We ran DFT (LDA) on SiO2 (space group P6422) and found that its theoretical VBM–CBM gap is 5.5 eV. Measurements on SiO2 (α-quartz, P3121) find a band gap of 8.9 eV.
When Al3InO6 (space group R3, no. 146) (+2.4% biaxial strain in the (0001) plane) is calculated with DFT-r2SCAN, the theoretical VBM–CBM gap is 4.0 eV.
We ran HSE06@PBE on NaBaBi (space group P-62m) (+2.25% biaxial strain in the (0001) plane) and found that its theoretical VBM–CBM gap is 0.7 eV.
We ran LDA (VWN) on Al2AsN (space group P4/mmm, no. 123) (-3% uniaxial strain along [100]) and found that its theoretical VBM–CBM gap is 0.0 eV.
When 1T-SnSe2 (space group P-3m1, no. 164) is calculated with PBE+D3(BJ), the theoretical VBM–CBM gap is 0.3 eV. Experimentally, SnSe2 (P-3m1) has a band gap of 1.02 eV.
We ran DFT (LDA) on PbSnP2 (space group R3m) and found that its theoretical VBM–CBM gap is 0.4 eV.
We ran HSE06@PBE on Pb2SSe (space group P4/mmm, no. 123) and found that its theoretical VBM–CBM gap is 0.7 eV. Measurements on PbS0.5Se0.5 (alloy, Fm-3m) find a band gap of 0.33 eV (300 K).
We ran PBE+D3(BJ) on GaBNP (space group P-6m2, no. 187) (-1.2% biaxial strain in the (0001) plane) and found that its theoretical VBM–CBM gap is 0.3 eV.
When Hf2CaSrO6 (space group P4/mmm, no. 123) is calculated with HSE06@PBE, the theoretical VBM–CBM gap is 5.6 eV.
When Zn2MgO3 (space group Cm, no. 8) (+3.6% biaxial strain in the (100) plane) is calculated with DFT-PBEsol, the theoretical VBM–CBM gap is 1.2 eV. Experimentally, Zn2MgO3 (alloy, P63mc) has a band gap of 3.99 eV (film, optical transmission).
When B2 NiAl (space group Pm-3m, no. 221) (+4.5% biaxial strain in the (111) plane) is calculated with DFT-PBE, the theoretical VBM–CBM gap is 0.0 eV. When unstrained NiAl (CsCl structure, Pm-3m) is measured, the band gap is 0 eV (metallic, no gap).
We ran DFT-HSE06 on PbLi2GeS4 (space group P-421m, no. 113) and found that its theoretical VBM–CBM gap is 0.0 eV. As measured, PbLi2GeS4 (tetragonal, I-42m) has a band gap of 2.41 eV.
We ran PBE0 on Ti2SrBaO6 (space group P4mm, no. 99) (+3% biaxial strain in the (001) plane, other dimensions held) and found that its theoretical VBM–CBM gap is 3.9 eV. Experimentally, Ti2SrBaO6 (alloy, Pm-3m) has a band gap of 3.46 eV (film, optical absorption edge).
We ran DFT-PBE on AlCu3Ag (space group R3m, no. 160) and found that its theoretical VBM–CBM gap is 0.0 eV.
When InAs (space group P4/mmm, no. 123) (on the lattice of InSb) is calculated with vdW-DF-C09, the theoretical VBM–CBM gap is 0.0 eV. In experiments on unstrained InAs (phase not stated), the band gap is 0.36 eV (300 K, thermal band gap).
When Co11Rh (space group Pmm2, no. 25) (+4.5% biaxial strain in the (100) plane, other dimensions held) is calculated with DFT-PBEsol, the theoretical VBM–CBM gap is 0.0 eV.
We ran DFT-PBEsol on chalcopyrite ZnSiP2 and found that its theoretical VBM–CBM gap is 1.2 eV. In experiments on ZnSiP2 (I-42d), the band gap is 2.1 eV (chalcopyrite).
We ran DFT-PBEsol on Al3Ga5As2Sb6 (space group Pm, no. 6) (+2.4% uniaxial strain along [010]) and found that its theoretical VBM–CBM gap is 0.0 eV.
We ran HSE06@PBE on Sn2Ge2SeTe3 (space group Cm, no. 8) (-0.8% uniaxial strain along [001]) (remark: doubtful: the k-points may have missed a band edge, or a crossing of bands) and found that its theoretical VBM–CBM gap is 0.7 eV.
We ran GW (G0W0 from PBE) on HfSSe (space group P3m1, no. 156) and found that its theoretical VBM–CBM gap is 1.3 eV.
We ran DFT (LDA) on ZrTaS3Te (space group P3m1, no. 156) and found that its theoretical VBM–CBM gap is 0.0 eV.
We ran B3PW91 on InS (space group P-6m2) (+3% biaxial strain in the (0001) plane, other dimensions held) and found that its theoretical VBM–CBM gap is 1.4 eV. Experiment gives unstrained InS (orthorhombic, Pnnm) a band gap of 2.11 eV (single crystal, 10 K, optical absorption).
When Mo2V2Ge3Si5 (space group Amm2, no. 38) (on the lattice of Nb2Mo2Ge3Si5) is calculated with DFT-PBEsol, the theoretical VBM–CBM gap is 0.0 eV.
When GeC3 (space group P-4m2, no. 115) is calculated with HSE06@PBE, the theoretical VBM–CBM gap is 2.3 eV.
When Ru3NbO8 (space group R-3, no. 148) is calculated with DFT-PBE, the theoretical VBM–CBM gap is 0.0 eV.
We ran DFT (LDA) on IrTe2 (space group P-3m1) (+3% biaxial strain in the (0001) plane, other dimensions held) and found that its theoretical VBM–CBM gap is 0.0 eV. When unstrained IrTe2 (C2/m) is measured, the band gap is 0 eV (a metal, no gap).
We ran DFT-PBE on Cd4Sc (space group I4/m, no. 87) and found that its theoretical VBM–CBM gap is 0.0 eV.
We ran GFN1-xTB (tight binding) on B4N3P (space group Cm, no. 8) (+1.5% biaxial strain in the (001) plane) and found that its theoretical VBM–CBM gap is 3.5 eV.
We ran MS2 on Zr2Hf5C7 (space group C2/m, no. 12) and found that its theoretical VBM–CBM gap is 0.0 eV.
We ran rSCAN on hematite (Fe2O3) (+1.5% biaxial strain in the (0001) plane) (remark: doubtful: the run may have ended in a false, metastable or unconverged electronic or spin state) and found that its theoretical VBM–CBM gap is 1.2 eV. Experimentally, unstrained Fe2O3 (hematite, R-3c) has a band gap of 2.2 eV (direct).
When In4ZnGeN6 (space group Cm, no. 8) is calculated with DFT-PBE, the theoretical VBM–CBM gap is 0.0 eV.
We ran DFT-PBEsol on LiF (space group Fm-3m) and found that its theoretical VBM–CBM gap is 9.0 eV. When it is measured, the band gap is 13.7 eV (single crystal, direct).